First-principles data

PBEsol+DMFT at 600 K with a fixed double counting, paramagnetic predicts that Na2Co3Ni9Ge4As3 (P-6) (double counting: fixed, kelvin: 600) has a DMFT bandgap E_g in the PM phase of 0.0 eV, an effective mass enhancement from dynamical mean-field theory of 1.4, a Sommerfeld coefficient γ per formula unit from DMFT of 41.9 mJ/(mol K²), a largest long-time local moment (z component, paramagnetic DMFT) of 0.3 μ_B and a highest DMFT-calculated instantaneous local moment along the quantization axis of 1.45 μ_B.
PBEsol+DMFT at 600 K with a fixed double counting, paramagnetic predicts that YMnB4 (Cmmm) (double counting: fixed, kelvin: 600) has a DMFT bandgap E_g in the PM phase of 0.0 eV, an effective mass enhancement from dynamical mean-field theory of 2.1, a Sommerfeld coefficient γ per formula unit from DMFT of 17.9 mJ/(mol K²), a largest long-time local moment (z component, paramagnetic DMFT) of 0.9 μ_B and a highest DMFT-calculated instantaneous local moment along the quantization axis of 2.10 μ_B.
PBEsol+DMFT at 600 K with a fixed double counting, paramagnetic gives vanadium diantimonide (Pnnm) (double counting: fixed, kelvin: 600) a DMFT bandgap E_g in the PM phase of 0.0 eV, a largest long-time local moment (z component, paramagnetic DMFT) of 2.6 μ_B and a highest DMFT-calculated instantaneous local moment along the quantization axis of 2.95 μ_B.
PBEsol+DMFT at 600 K with J = 0.1 eV and a fixed double counting, paramagnetic gives Cs2Ti2Sb2O (C2/m) (j: 0.1, double counting: fixed, kelvin: 600) a DMFT bandgap E_g in the PM phase of 0.0 eV, an effective mass enhancement from dynamical mean-field theory of 1.6, a Sommerfeld coefficient γ per formula unit from DMFT of 21.8 mJ/(mol K²), a largest long-time local moment (z component, paramagnetic DMFT) of 0.4 μ_B and a highest DMFT-calculated instantaneous local moment along the quantization axis of 1.42 μ_B.
PBEsol+DMFT at 600 K, paramagnetic gives spinel manganese ferrite (double counting: following, kelvin: 600) a DMFT bandgap E_g in the PM phase of 4.7 eV, a largest long-time local moment (z component, paramagnetic DMFT) of 4.8 μ_B and a highest DMFT-calculated instantaneous local moment along the quantization axis of 4.79 μ_B. When MnFe2O4 (Fd-3m) is measured, the optical gap is 1.5 eV (nanostructure, 6 nm, diffuse reflectance).
PBEsol+DMFT at 600 K, paramagnetic gives CrVO3 (R-3) (double counting: following, kelvin: 600) a DMFT bandgap E_g in the PM phase of 0.7 eV and a largest long-time local moment (z component, paramagnetic DMFT) of 2.9 μ_B.
PBEsol+DMFT at 600 K with a fixed double counting, paramagnetic predicts that CoAl2O4 (Fd-3m) (double counting: fixed, kelvin: 600) has a DMFT bandgap E_g in the PM phase of 4.7 eV, a largest long-time local moment (z component, paramagnetic DMFT) of 2.8 μ_B and a highest DMFT-calculated instantaneous local moment along the quantization axis of 2.84 μ_B. As measured, CoAl2O4 (Fd-3m) has a band gap of 3.9 eV (powder, nanostructure, diffuse reflectance).
PBEsol+DMFT at 600 K with J = 0.44 eV and a fixed double counting, paramagnetic predicts that CoSeS (P213) (j: 0.44, double counting: fixed, kelvin: 600) has a DMFT bandgap E_g in the PM phase of 0.0 eV, an effective mass enhancement from dynamical mean-field theory of 1.9, a Sommerfeld coefficient γ per formula unit from DMFT of 14.4 mJ/(mol K²), a largest long-time local moment (z component, paramagnetic DMFT) of 0.5 μ_B and a highest DMFT-calculated instantaneous local moment along the quantization axis of 1.38 μ_B.
PBEsol+DMFT at 600 K, paramagnetic gives Cu2CoI4 (I-42m) (double counting: following, kelvin: 600) a DMFT bandgap E_g in the PM phase of 2.7 eV, a largest long-time local moment (z component, paramagnetic DMFT) of 2.9 μ_B and a highest DMFT-calculated instantaneous local moment along the quantization axis of 2.92 μ_B.
PBEsol+DMFT at 600 K with a fixed double counting, paramagnetic gives L12 Ni3Pd (double counting: fixed, kelvin: 600) a DMFT bandgap E_g in the PM phase of 0.0 eV, an effective mass enhancement from dynamical mean-field theory of 2.2, a Sommerfeld coefficient γ per formula unit from DMFT of 82.6 mJ/(mol K²), a largest long-time local moment (z component, paramagnetic DMFT) of 0.4 μ_B and a highest DMFT-calculated instantaneous local moment along the quantization axis of 1.05 μ_B.
PBEsol+DMFT at 600 K with a fixed double counting, paramagnetic gives ZrCrB4 (P6/mmm) (double counting: fixed, kelvin: 600) a DMFT bandgap E_g in the PM phase of 0.0 eV, an effective mass enhancement from dynamical mean-field theory of 2.5, a Sommerfeld coefficient γ per formula unit from DMFT of 23.2 mJ/(mol K²), a local magnetic moment at long times in dynamical mean-field theory of 1.4 μ_B and an instantaneous local moment from dynamical mean-field theory of 2.31 μ_B.
PBEsol+DMFT at 600 K with a fixed double counting, paramagnetic gives Co2Ni3Zn5 (Cmmm) (double counting: fixed, kelvin: 600) a DMFT bandgap E_g in the PM phase of 0.0 eV, an effective mass enhancement from dynamical mean-field theory of 1.9, a Sommerfeld coefficient γ per formula unit from DMFT of 34.0 mJ/(mol K²), a largest long-time local moment (z component, paramagnetic DMFT) of 0.6 μ_B and a highest DMFT-calculated instantaneous local moment along the quantization axis of 1.44 μ_B.
PBEsol+DMFT at 600 K with a fixed double counting, paramagnetic gives La2CuNiO6 (R-3) (double counting: fixed, kelvin: 600) a DMFT bandgap E_g in the PM phase of 0.0 eV, an effective mass enhancement from dynamical mean-field theory of 2.0, a Sommerfeld coefficient γ per formula unit from DMFT of 14.7 mJ/(mol K²), a largest long-time local moment (z component, paramagnetic DMFT) of 0.4 μ_B and a highest DMFT-calculated instantaneous local moment along the quantization axis of 1.22 μ_B.
PBEsol+DMFT at 600 K, paramagnetic predicts that KYCo2O5 (P4/mmm) (double counting: following, kelvin: 600) has a DMFT bandgap E_g in the PM phase of 1.8 eV, a largest long-time local moment (z component, paramagnetic DMFT) of 3.6 μ_B and a highest DMFT-calculated instantaneous local moment along the quantization axis of 3.68 μ_B.
PBEsol+DMFT at 600 K with a fixed double counting, paramagnetic gives Cr3IrN (Pm-3m) (double counting: fixed, kelvin: 600) a DMFT bandgap E_g in the PM phase of 0.0 eV, an effective mass enhancement from dynamical mean-field theory of 1.7, a Sommerfeld coefficient γ per formula unit from DMFT of 34.7 mJ/(mol K²), a largest long-time local moment (z component, paramagnetic DMFT) of 0.8 μ_B and a highest DMFT-calculated instantaneous local moment along the quantization axis of 2.22 μ_B.
PBEsol+DMFT at 600 K with a fixed double counting, paramagnetic predicts that Lu6Co6Ni16Al (Fm-3m) (double counting: fixed, kelvin: 600) has a DMFT bandgap E_g in the PM phase of 0.0 eV, an effective mass enhancement from dynamical mean-field theory of 1.9, a Sommerfeld coefficient γ per formula unit from DMFT of 138.1 mJ/(mol K²), a largest long-time local moment (z component, paramagnetic DMFT) of 0.8 μ_B and a highest DMFT-calculated instantaneous local moment along the quantization axis of 1.56 μ_B.